Simulation summary

With HSE06 hybrid DFT, we obtain for FrTl2NbS4 in I-42m a calculated minimum direct band gap of 3.24 eV, a calculated band gap with SOC of 3.03 eV and a calculated smallest same-k valence-to-conduction gap with SOC of 3.11 eV.

Calculations on tetragonal Ca2YAu2 in P4/mbm, #127 with r2SCAN meta-GGA yield a R at λ = 450 nm of 61 %, a R at λ = 550 nm of 66 %, a R at λ = 633 nm of 66 % and a R at λ = 650 nm of 67 %.

Calculations on tetragonal Sr2ZnIn8 in P4/mmm, #123 with r2SCAN meta-GGA yield a bulk resistivity times mean free path along the axis where the product is largest of 17.1 ×10⁻¹⁶ Ω m².

When MgSe (Fm-3m) is measured, the bulk modulus is 62.8 GPa (powder, energy-dispersive X-ray diffraction under pressure). With r2SCAN meta-GGA, we obtain for NiAs-type MgSe a pressure coefficient of the band gap dE_g/dP of 18.4 meV/GPa, a calculated derivative of the band gap with respect to ln V of -1.21 eV, a calculated direct-gap volume deformation potential aV of -7.11 eV and a hydrostatic bulk modulus of 66.0 GPa.

With r2SCAN meta-GGA, we obtain for Fe2CoGe in F-43m a d ln M/d ln V of 1.14 and a hydrostatic bulk modulus of 182 GPa.

Calculations on SrZnOS in Pca21 with r2SCAN meta-GGA yield a Zn–O nearest-neighbor distance of 1.95 Å, a Zn–S nearest-neighbor distance of 2.42 Å and a Sr–O nearest-neighbor distance of 2.46 Å.

As measured, Mn0.5Zn0.5Fe2O4 (alloy, spinel, Fd-3m) has a density of 5.2405 g/cm³ (powder, nanostructure, X-ray density, nanocrystalline, nominal composition, secondary Fe2O3 phase present, X-ray diffraction). Calculations on cubic ZnMnFe4O8 in F-43m, #216 with r2SCAN+U yield a shear modulus of elasticity of 69.5 GPa, a Young's modulus (Y) of 185 GPa, a ν of 0.33, a density ρ of 5.12 g/cm3, a hydrostatic bulk modulus of 178 GPa and a universal anisotropic index of 0.46.

With r2SCAN meta-GGA, we obtain for tetragonal LaAg2Au4 in I4/mmm, #139 (remark: metallic, and in good metals electrons carry most of the heat) an electronic thermal conductivity from the Wiedemann–Franz law at 300 K of 28 W/m-K, a Pugh's ratio B/G of 4.22, a speed of longitudinal sound waves of 3.24 km/s, a shear-wave speed cs of 1.38 km/s, a mean sound velocity vm of 1.56 km/s, a Debye temp. of 170 K and an amorphous limit of the lattice thermal conductivity of 0.45 W/m-K.